How well do first-principles methods describe MoF3 (R-3c)?

Lattice constant c. Experiment gives 14.409 Å (VF3 type). Calculations give 14.26 Å with DFT (PBEsol).

Néel temperature. In the lab it is 185 K (NMR). Calculations give 42 K with r2SCAN+U.

Density. In the lab it is 4.5 g/cm³ (VF3 type, rhombohedral, powder, X-ray) and 4.64 g/cm³ (hexagonal, 298 K). Calculations give 4.307 g/cm³ with DFT (PBEsol), 4.48 g/cm³ with r2SCAN+U, 4.04 g/cm³ with HSE06 hybrid DFT, 4.48 g/cm³ with r2SCANh, 4.72 g/cm³ with r2SCAN+rVV10, 4.47 g/cm³ with r2SCAN meta-GGA, 3.98 g/cm³ with DFT (PBE) and 4.69 g/cm³ with r2SCAN+U+rVV10.

Lattice constant a. Experiment gives 5.208 Å (VF3 type, rhombohedral, powder, Debye-Scherrer X-ray diffraction). Calculations give 5.341 Å with DFT (PBEsol).

Volume. Measurements give 14.10 Å³/atom (diffraction). Calculations give 14.74 Å³/atom with DFT (PBEsol), 16.42 Å³/atom with CHGNet 0.3.0 (machine-learned potential), 14.17 Å³/atom with r2SCANh, 15.73 Å³/atom with HSE06 hybrid DFT, 14.18 Å³/atom with r2SCAN+U, 14.19 Å³/atom with r2SCAN meta-GGA, 13.44 Å³/atom with r2SCAN+rVV10, 13.91 Å³/atom with DFT (PBE) and 13.54 Å³/atom with r2SCAN+U+rVV10.